formula & symmetry & case & theory & remark & result & measured \\
\hline
NiIn$_4$ & Im$\bar{3}$m & - & hybrid DFT (HSE06) & without LO-TO splitting & highest-frequency Γ mode without LO–TO splitting 210 cm-1 & - \\
FeNi$_5$ & Cmmm & - & PBEsol+DMFT & - & largest local d moment surviving at long times in the paramagnet 2.485 Bohr magnetons; maximum short-time (τ = 0) d-shell moment 2.725 Bohr magnetons & - \\
RuCoPtPd & Pmmm & on the lattice of FeCoPtPd & DFT (LDA) & - & net magnetization 0.42 Bohr magnetons per atom & - \\
Mg$_2$NiCu$_3$ & R$\bar{3}$m & - & optB88-vdW & - & formation energy from the elements -0.18 eV/atom & - \\
C$_4$H$_3$P$_3$ & Pc & - & HSE06+D3 & - & atomic volume 16.8 Å³ per atom & - \\
CdZn$_4$O$_5$ & I4/mmm & - & SevenNet-0 (machine-learned potential) & - & formation energy from the elements -1.23 eV/atom & - \\
Li$_2$CrBr$_4$ & C2/m & -0.8% biaxial strain in the (010) plane & DFT (PBEsol) & - & atomic volume 22.4 Å³ per atom & - \\
Mn$_2$FeCoC$_4$ & I$\bar{4}$ & -3.6% uniaxial strain along [001] & hybrid DFT (HSE06) & - & calculated electronic band gap 0.00 eV & - \\
In$_3$Ag$_2$Co$_2$Sb$_3$ & P3m1 & at 2 GPa & hybrid DFT (HSE06) & - & DOS within ~0.2 eV of E$_F$ 0.359 states/eV per atom & - \\
Zr$_4$Ni$_5$Au$_3$Sn$_4$ & P$\bar{4}$3m & - & optB88-vdW & doubtful: it includes the strain energy of another functional's geometry & formation energy from the elements -0.40 eV/atom & - \\
InGa$_2$ & I4/mmm & - & DFT (PBEsol) & - & C$_{44}$ 10.32 GPa & - \\
TaCr$_2$Ga & P4/mmm & - & r2SCAN+SOC & - & net magnetization 0.96 Bohr magnetons per atom & - \\
PbSb2O6-type nickel antimonate & - & at 6 GPa & DFT (LDA) & - & calculated electronic band gap 0.68 eV & NiSb2O6 (tetragonal trirutile, P42/mnm): band gap = 3.2 eV (powder, nanostructure, UV-vis absorption) \\
rock-salt MgS & Fm-3m & - & DFT (r2SCAN) & - & atomic volume 17.5 Å³ per atom & volume = 17.61 Å³/atom (diffraction) \\
CsBiTe$_2$ & R3m & - & B3PW91 & - & calculated electronic band gap 1.96 eV & - \\
CaZnCdSO6 & R3 & - & LMBJ & - & electron band mass 0.43 mₑ & - \\